Calculated properties

[PBEsol] rock-salt PbSe, (110) in-plane biaxial strain of +1.2%: volume = 28.8 Å³/atom; vs measured: unstrained PbSe (Fm-3m): volume = 28.71 Å³/atom (diffraction)
[r2SCAN] LaAgPt2Zn2 [Cccm]: energy of formation = -0.68 eV/atom
[PET-MAD-S 1.6 (machine-learned potential)] AlZr2Ti [P4/mmm]: bulk modulus = 93 GPa
[PET-MAD-S 1.6 (machine-learned potential)] NaGaSi [P63/mmc]: volume = 22.2 Å³/atom
[PBEsol] Zn2PtAg [P4/mmm]: volume = 14.5 Å³/atom
[r2SCAN] NaBi2TaO6 [R3]: lattice constant a = 5.821 Å, lattice constant c = 14.64 Å, density = 8.323 g/cm³, mean distance to the nearest neighbour = 2.088 Å, shortest distance from O to its first shell of neighbours = 1.917 Å, longest distance from O to its first shell of neighbours = 2.363 Å
[HSE06] Cd3Zn4Se7 [R3m], +2% (0001) biaxial strain, out-of-plane dimension fixed: lowest optical phonon at the zone centre (negative if imaginary) = 23.55 cm⁻¹
[r2SCAN+SOC] Ta2NbAu [P4/mmm]: density of states within about 0.2 eV of the Fermi level = 0.872 states/eV per atom, mean Fermi velocity = 3.578 10⁵ m/s
[r2SCAN] gamma′-Co4N, +2.4% (001) biaxial strain, out-of-plane dimension fixed: net moment = 1.38 μB/atom
[PET-OMat-S (machine-learned potential)] Ti3Mo3N4 [P4mm]: bulk modulus = 258 GPa
[HSE06] β-cristobalite-type GeO2 [I-42d], uniaxial [001] strain of -1.2%: calculated band gap = 5.87 eV; vs measured: unstrained GeO2 (rutile, P42/mnm): band gap = 4.6 eV (single crystal, spectroscopic ellipsometry)
[r2SCANh] KLaSSe [R3m]: calculated band gap = 3.29 eV